| Formula | Space group | System | Theory | Remark | Result | measured |
|---|---|---|---|---|---|---|
| Au3 La3 Y2 | - | film, in (001) orientation,, thickness: approx. 11 Å, indexing: ordered cell, substitution: Sc for outermost Y | DFT (r2SCAN) | - | N(E) within ~0.2 eV of EF 1.462 states/eV per atom | - |
| In2Al2As3Sb | Amm2 | - | PET-MAD-S 1.6+D3(BJ) (machine-learned potential) | - | polycrystalline shear modulus in the Voigt-Reuss-Hill approximation 28.32 GPa; aggregate Young's modulus Y (VRH) 73.40 GPa; Poisson's ratio from the Hill-averaged bulk and shear moduli 0.296; estimated Vickers hardness (empirical correlation) 4.276 GPa | - |
| trigonal Bi1 Ni1 Te1 | P3m1 | phosphorus dopant on a bismuth site (P_Bi), sublattice concentration 1/9 | MVS | - | N(E) within ~0.4 eV of EF 0.423 states/eV per atom | - |
| tetragonal Si1 Sn1 Te2 Zr2 | P-4m2 | neutral tin vacancy defect (Vac_Sn), pure-element reservoirs, 24-atom supercell | N12 | - | formation energy 2.57 eV | - |
| trigonal Hf2 S1 Se7 Ti2 | P3m1 | scandium dopant on a titanium site (Sc_Ti) (site 2 of 2), 25% Sc substitution | rVV10 | doubtful: the average over energy may be far from the value at the Fermi level itself, and can even change the other way | N(E) within ~0.4 eV of EF 0.297 states/eV per atom | - |
| Fe5Sn | C2/m | (100) surface, 14.3 Å film | DFT (PBEsol) | - | net spin moment 1.96 μB per atom | - |
| orthorhombic Pd1 Zn5(110) | Amm2 | 5.8 Å slab | hybrid DFT (HSE06) | - | work function φ 4.06 eV | - |
| tetragonal O1 Pd1 Ti2 Zr1 | I4/mcm | neutral zirconium-on-titanium antisite defect (Zr_Ti), 30-atom simulation cell | DFT (PBEsol) | - | N(E) within ~0.4 eV of EF 0.788 states/eV per atom | - |
| trigonal F6 Rb2 Zr1 | P-3m1 | sulfur dopant on a fluorine site (S_F), sublattice concentration 1/18 | hybrid DFT (HSE06) | - | a 6.418 Å; c-axis lattice parameter 5.100 Å; ⟨dNN⟩ at the dopant site 2.609 Å; relative change in volume per atom 9.294 % | - |
| monoclinic Au1 Pd3 Zn1 | C2/c | - | BLYP | - | N(E) within ~0.2 eV of EF 0.410 states/eV per atom | - |
| Au2CuSn | R3m | - | TM | doubtful: it includes the strain energy of another functional's geometry | E_f 0.00 eV atom⁻¹ | - |
| tetragonal Cs1 O4 Os1 Rb1(100) | I-4 | 16.6 Å slab | mBEEF | - | CBM depth below vacuum 3.38 eV | - |
| triclinic Ge1 Pb1 Si2 Y3 | P-1 | - | DFT (PBEsol) | - | E_f -0.70 eV atom⁻¹ | - |
| orthorhombic Cr1 Fe1 Mn12 W2 | Imm2 | - | MACE-MPA-0 (machine-learned potential) | - | E_f 0.05 eV atom⁻¹ | - |
| NaTePO5 | P-1 | N substituting for O (site 5 of 5), 1 in 20 | r2SCAN0 | doubtful | theoretical maximum gap around the Fermi energy 3.307 eV | undoped NaTePO5 (P-1): band gap 3.83 eV (powder, 298 K, UV-vis-NIR diffuse reflectance) |
| monoclinic B1 C4 N4 Tl1 | C2/c | silicon dopant on a carbon site (Si_C), sublattice concentration 1/16 | GAM | doubtful: it includes the strain energy of another functional's geometry | ΔE_sub 2.08 eV | - |
| keatite (SiO2) | P43212 | iridium dopant on a silicon site (Ir_Si) (site 1 of 2), sublattice concentration 1/12 | r2SCAN+rVV10 | doubtful | theoretical maximum gap around the Fermi energy 2.232 eV | undoped SiO2 (phase not stated): band gap 9.0 eV (indirect) |
| tetragonal Ca1 Ga1 Rh2 Si1(100) | P4/nmm | 6.2 Å slab | r2SCAN+SOC | - | N(E) within ~0.2 eV of EF 0.401 states/eV per atom | - |
| Pd2AuSn4 | C2/m | - | r2SCAN+SOC | - | N(E) within ~0.4 eV of EF 0.348 states/eV per atom | - |
| triclinic Mg1 N1 Zr6 | P-1 | - | hybrid DFT (HSE06) | - | N(E) within ~0.4 eV of EF 0.635 states/eV per atom | - |
| BaSrO2 | P-6m2 | (11-20) surface, 9.1 Å film | rigid-ion Morse (force field) | - | surface formation energy 0.97 J m-2 | - |
| C-type Lu2Si2O7 | - | niobium dopant on a silicon site (Nb_Si), sublattice concentration 1/6 | r2SCAN+rVV10 | - | M_tot per cell 1 μ_B; largest on-site spin moment 0.454 μ_B | - |
| tetragonal As4 Au1 La2 Ni3 | P-4m2 | neutral hydrogen interstitial (H_i), 30-atom simulation cell | DFT (PBEsol) | - | N(E) within ~0.4 eV of EF 0.416 states/eV per atom | - |
| hexagonal K3Bi(0001) | P63/mmc | 10.9 Å slab | hybrid DFT (HSE06) | - | CBM depth below vacuum 1.93 eV | - |